compound; space group; system; method; remark; result; observed
Ba2ZrFeO6; Fm-3m; -; PET-OMat-S (machine-learned potential); -; lowest optical-branch frequency at the BZ center (negative for an imaginary mode) 114.8 cm⁻¹; -
InB3N3As; R3m; -; DFT (r2SCAN); -; "density 5.382 g/cm3; mean nearest-neighbor separation 1.617 Å; lattice parameter a 3.053 Å; unit-cell parameter c 30.30 Å; mean distance between the indium site and the 3 closest atoms 2.063 Å"; -
β-silicon nitride; -; uniaxial [0001] strain of +2%; GFN1-xTB (tight binding); -; volume per atom 11.4 Å^3/atom; unstrained Si3N4 (P63/m): volume = 10.39 Å³/atom (150 K, diffraction)
orthorhombic MgZn₃Se₄; Amm2, orthorhombic; -; HSE12s; doubtful: it includes the strain energy of another functional's geometry; alloy formation enthalpy from the P42/mnm parent compounds MgSe and ZnSe 7.519 meV per atom; -
monoclinic InGaAlSb₂As; Cc, monoclinic; -; DFT-LDA; doubtful: it includes the strain energy of another functional's geometry; heat of formation -0.18 eV/atom; -
Li2PbGeS4; I-42m; +2.4% uniaxial strain along [001]; DFT (PBEsol); -; theoretical energy band gap 2.10 eV; unstrained Li2PbGeS4 (I-42m): band gap = 2.41 eV
tetragonal Nb₃Mo₄Cu; I4/mmm, tetragonal; -; MS-B86bl; -; DOS within ~0.2 eV of EF 0.904 states/eV per atom; -
A15 V₃Au; -; +1.2% biaxial strain parallel to (001); DFT (PBEsol); -; lowest optical-branch frequency at the BZ center (negative for an imaginary mode) 78.43 cm⁻¹; -
cubic CrCo₃; Pm-3m, cubic; -; DFT (PBEsol); without LO-TO splitting; maximum zone-center phonon frequency (no LO-TO splitting) 270 cm⁻¹; -
1T-SnSe2; P-3m1; -; GW (G₀W₀@HSE06); -; theoretical minimum direct energy gap 2.073 eV; smallest direct gap = 1.62 eV (optical measurement)
monoclinic Pt₆CdAg₃; Pm, monoclinic; ε_biax = +2.25% in the (010) plane, all other strains zero; DFT (r2SCAN); without LO-TO splitting; maximum zone-center phonon frequency (no LO-TO splitting) 185 cm⁻¹; -
Zn5Se3Te2; Imm2; -; DFT (PBEsol); -; bulk modulus K 58 GPa; -
tetragonal BaZnGa₂Si; I-4m2, tetragonal; -; hybrid DFT (HSE06); -; theoretical energy band gap 0.00 eV; -
tetragonal Rb₂BeO₂; I4/mmm, tetragonal; -; DFT (PBEsol); without LO-TO splitting; maximum zone-center phonon frequency (no LO-TO splitting) 1413 cm⁻¹; -
Ti2Rh2BiAs; P-4m2; -; hybrid DFT (HSE06); -; volume per atom 18.1 Å^3/atom; -
CdIn2GeN4; I-42m; -; hybrid DFT (HSE06); -; theoretical minimum direct energy gap 1.159 eV; -
monoclinic In₂PbCl₂Br₂; C2/m, monoclinic; -; DFT-LDA; doubtful: it relaxed to a cell whose proportions differ from the given one's by over 8%; volume per atom 29.9 Å^3/atom; -
tetragonal BaGa₆; P4/mmm, tetragonal; -; BLYP; doubtful: it includes the strain energy of another functional's geometry; heat of formation -0.24 eV/atom; -
tetragonal CaMg₂Ag₂; I4/mmm, tetragonal; -1% biaxial strain parallel to (100); PET-OMat-S (machine-learned potential); -; volume per atom 23.8 Å^3/atom; -
H4SnNI3; R3; -; DFT (PBEsol); -; "elastic stiffness constant C13 9.68 GPa; elastic stiffness constant C33 15.69 GPa; elastic stiffness constant C44 6.13 GPa; νH 0.345; longitudinal sound velocity vl (polycrystalline) 2.348 km s⁻¹; vt (polycrystal) 1.143 km s⁻¹"; -
orthorhombic CaAgAsO₄; Cmcm, orthorhombic; -; DFT (PBEsol); -; lowest optical-branch frequency at the BZ center (negative for an imaginary mode) 37.63 cm⁻¹; -
ZrPbO4; I-4m2; -; DFT (PBEsol); -; volume per atom 15.2 Å^3/atom; -
B3 beryllium telluride; -; +6.75% [110]/[001] shear strain; DFT (r2SCAN); -; "lowest optical-branch frequency at the BZ center (negative for an imaginary mode) 429.4 cm⁻¹; average high-frequency dielectric constant 6.917; long-wavelength index of refraction (isotropic average) 2.630"; "unstrained BeTe (F-43m): refractive index = 2.65 (at 589 nm); unstrained BeTe (zinc blende, F-43m): electronic permittivity = 7 (298 K, infrared reflection)"
tetragonal MgZr₃; I4/mmm, tetragonal; -0.75% biaxial strain parallel to (001); DFT (PBEsol); -; theoretical energy band gap 0.00 eV; -
rhombohedral Rb₃YCl₆; R-3, rhombohedral; in the unit cell of Rb₃YBr₆; HSE03; -; lowest optical-branch frequency at the BZ center (negative for an imaginary mode) 36.32 cm⁻¹; -
rhombohedral MgHg₄Se₃Te₂; R3m, rhombohedral; -; DFT (r2SCAN); "doubtful: two programs disagree under PBEsol; metallic, and in good metals electrons carry most of the heat; the lattice part leaves out scattering by electrons, so may be too high"; "average κL at 300 K 0.710 W/(m·K); in-plane (⊥ c) lattice thermal conductivity at 300 K 0.854 W/(m·K); mean phonon thermal conductivity κph at 300 K, excluding phonon-isotope scattering 0.714 W/(m·K)"; -
CaAuSb; P63mc; -; GAM; doubtful: this method may have relaxed the cell to another structure than the given one; "elastic stiffness constant C33 46.07 GPa; elastic stiffness constant C44 15.76 GPa"; -
tetragonal Rb₂SeCl₄I₂; I4/mmm, tetragonal; -; PET-MAD-S 1.6 (machine-learned potential); -; frequency of the highest optical mode at Γ in the computed cell 258.4 cm⁻¹; -
orthorhombic Ru₄Al₃Ge; Pmmm, orthorhombic; -; PET-OMat-S (machine-learned potential); -; lowest optical-branch frequency at the BZ center (negative for an imaginary mode) 97.29 cm⁻¹; -
Na6OS2; P-3m1; -; SevenNet-l3i5+D3(BJ) (machine-learned potential); -; heat of formation -1.19 eV/atom; -
orthorhombic In₂GaNAs₂; Imm2, orthorhombic; -; DFT (PBEsol); -; bulk modulus K 75 GPa; -
tetragonal CaMnSn; P4/nmm, tetragonal; -; hybrid DFT (HSE06); -; theoretical energy band gap 0.44 eV; -